Calculated properties

trigonal radium cadmium arsenide RaCd2As2 in P-3m1
functional: HSE06
calculated widest gap near the Fermi level: 0.679 eV
calculated gap between filled and empty levels: 0.679 eV

cubic cesium lutetium silver chloride Cs2LuAgCl6 in Fm-3m, V_Lu×, 40-atom cell
functional: HSE06
calculated widest gap near the Fermi level: 4.000 eV
calculated gap between filled and empty levels: 0.797 eV
net spin moment of the cell: 3 μB
largest spin moment on one atom: 0.423 μB

trigonal ordered ZnSe0.25Te0.75 in P3m1
functional: rSCAN
calculated widest gap near the Fermi level: 1.100 eV
calculated gap between filled and empty levels: 1.100 eV

InGa3N4 in P3m1, neutral Ga vacancy (site 1 of 6), 48-atom cell
functional: r2SCAN
calculated widest gap near the Fermi level: 0.375 eV
calculated gap between filled and empty levels: 0.067 eV
experimental value: InGa3N4 (alloy, P63mc): band gap = 2.55 eV (film, 105 nm, 295 K, optical transmission)

tetragonal bismuth oxytelluride in I4/mmm, Cl_O, 1 in 10
functional: r²SCAN+D3(BJ)
calculated widest gap near the Fermi level: 0.383 eV
calculated gap between filled and empty levels: 0.000 eV

tetragonal calcium scandate in I41/amd
functional: HSE06
calculated widest gap near the Fermi level: 5.552 eV
calculated gap between filled and empty levels: 5.552 eV

monoclinic Li4Sr3Si2N6 in C2/m
functional: DD-r²SCANH
calculated widest gap near the Fermi level: 3.972 eV
calculated gap between filled and empty levels: 3.972 eV

β-tellurium trioxide
functional: HSE06
calculated widest gap near the Fermi level: 3.012 eV
calculated gap between filled and empty levels: 3.012 eV
experimental value: band gap = 3.25 eV (VF3-type rhombohedral (phase I, beta-TeO3), powder)

Mg3HgZn4Te8 in P3m1, Cu substituting for Zn (site 1 of 4), 1 in 12
functional: HSE06
remark: doubtful: the run may have ended in a false, metastable or unconverged electronic or spin state
calculated widest gap near the Fermi level: 1.399 eV
calculated gap between filled and empty levels: 0.000 eV
net spin moment of the cell: 0.000 μB
largest spin moment on one atom: 0.039 μB

triclinic AsTeS2 in P1, I_S (site 1 of 4), 6.25% I
functional: HSE06+D3(BJ)
calculated widest gap near the Fermi level: 0.839 eV
calculated gap between filled and empty levels: 0.000 eV

scheelite gadolinium vanadate
functional: HSE12
calculated widest gap near the Fermi level: 4.893 eV
calculated gap between filled and empty levels: 4.893 eV
largest spin moment on one atom: 6.958 μB

tetragonal ordered K0.5Na0.5MgBi in P4mm, As_Bi (site 1 of 2), 1 in 8
functional: DSH
calculated widest gap near the Fermi level: 0.860 eV
calculated gap between filled and empty levels: 0.860 eV

ilmenite-type magnesium metagermanate, Lu_Mg, 1 in 8
functional: PBEsol
calculated widest gap near the Fermi level: 3.519 eV
calculated gap between filled and empty levels: 0.000 eV
experimental value: undoped MgGeO3 (Pbca): optical gap = 5.68 eV (polycrystal, 295 K, diffuse reflectance)

ilmenite-type calcium stannate, Co_Ca, 1 in 8
functional: DD-RSH-CAM
calculated widest gap near the Fermi level: 6.163 eV
calculated gap between filled and empty levels: 6.163 eV
net spin moment of the cell: 3 μB
largest spin moment on one atom: 2.805 μB
experimental value: undoped CaSnO3 (R-3): band gap = 4.4 eV (powder, optical absorption)

hexagonal Ta3TeI7 in P63mc
functional: HSE06+D3(BJ)
calculated widest gap near the Fermi level: 1.222 eV
calculated gap between filled and empty levels: 1.222 eV

rhombohedral ordered Cd0.25Zn0.75Se0.75Te0.25 in R3m, Zn_Te×, 32-atom cell
functional: HSE06
calculated widest gap near the Fermi level: 0.978 eV
calculated gap between filled and empty levels: 0.721 eV
net spin moment of the cell: 2 μB
largest spin moment on one atom: 0.240 μB

trigonal ordered In0.125Ga0.375Al0.5N in P3m1, Ge_Al (site 4 of 4), 1 in 12
functional: PBEsol
calculated widest gap near the Fermi level: 1.189 eV
calculated gap between filled and empty levels: 0.000 eV

SbSeCl, isolated sheet
functional: LDA
calculated widest gap near the Fermi level: 1.117 eV
calculated gap between filled and empty levels: 1.117 eV

orthorhombic ordered In0.25Al0.75As in Pmm2, Ga_In, 1 in 4
functional: HSE06
calculated widest gap near the Fermi level: 2.043 eV
calculated gap between filled and empty levels: 2.043 eV

tetragonal Ca4Sb2S in I-42d, Te_Sb, 1 in 8
functional: HSE06
calculated widest gap near the Fermi level: 0.766 eV
calculated gap between filled and empty levels: 0.467 eV
net spin moment of the cell: 1 μB
largest spin moment on one atom: 0.069 μB

Sc2Mn2O7 in Fd-3m, Bi substituting for Mn, 1 in 8
functional: r²SCAN+rVV10
calculated widest gap near the Fermi level: 0.625 eV
calculated gap between filled and empty levels: 0.288 eV

rhombohedral manganese carbodiimide in R-3m, O_N, 1 in 16
functional: HSE06
calculated widest gap near the Fermi level: 3.035 eV
calculated gap between filled and empty levels: 0.000 eV
experimental value: undoped MnCN2 (R-3m): band gap = 3.4 eV (powder, 295 K, N K-edge X-ray emission and absorption)

Cd2ZnSSe2 in Cmc21, Cu substituting for Zn, 1 in 6
functional: r2SCAN
calculated widest gap near the Fermi level: 1.143 eV
calculated gap between filled and empty levels: 0.000 eV

ZrSi3O8 in Cmmm
functional: evGW0@r²SCAN
calculated widest gap near the Fermi level: 5.485 eV
calculated gap between filled and empty levels: 5.485 eV

hexagonal NaGeP in P63mc, Ge_P×, 24-atom cell
functional: TM
calculated widest gap near the Fermi level: 0.445 eV
calculated gap between filled and empty levels: 0.000 eV

beta-magnesium orthosilicate, C_Si, 1 in 8
functional: r2SCAN
remark: doubtful: the cell isn't fully relaxed
calculated widest gap near the Fermi level: 5.103 eV
calculated gap between filled and empty levels: 5.103 eV
experimental value: undoped Mg2SiO4 (forsterite, Pnma): band gap = 8.7 eV (300 K, normal-incidence specular reflectance)

monoclinic cesium sodium vanadium oxide Cs2NaVO4 in P21/m, v_Cs× (7-fold site), 32-atom cell
functional: r2SCAN
calculated widest gap near the Fermi level: 4.244 eV
calculated gap between filled and empty levels: 0.000 eV

orthorhombic barium vanadium nitride Ba2VN3 in Cmce, As_N (site 2 of 3), 1 in 12
functional: HSE06
calculated widest gap near the Fermi level: 2.012 eV
calculated gap between filled and empty levels: 2.012 eV

RbK2BiI6 in R3, Cs substituting for K (site 1 of 2), 1 in 8
functional: PBEsol
calculated widest gap near the Fermi level: 2.967 eV
calculated gap between filled and empty levels: 2.967 eV

tetragonal Sr2TiO3F2 in P4/nmm, substitutional vanadium on the Ti site, 25% V
functional: HSE06
calculated widest gap near the Fermi level: 2.722 eV
calculated gap between filled and empty levels: 2.722 eV
net spin moment of the cell: 1 μB
largest spin moment on one atom: 0.771 μB
experimental value: undoped Sr2TiO3F2 (P4/nmm): band gap = 3.36 eV (powder, 295 K, diffuse reflectance)

orthorhombic copper zinc silicon selenide, Au_Cu, 1 in 8
functional: mBEEF
calculated widest gap near the Fermi level: 0.937 eV
calculated gap between filled and empty levels: 0.937 eV
experimental value: undoped Cu2ZnSiSe4 (wurtz-stannite, Pmn21): band gap = 2.2 eV (indirect, E parallel to c, extrapolated to 0 K)

monoclinic ordered In0.625Ga0.375N in Pm, C_N (site 7 of 8), 1 in 16
functional: HSE06
calculated widest gap near the Fermi level: 0.695 eV
calculated gap between filled and empty levels: 0.000 eV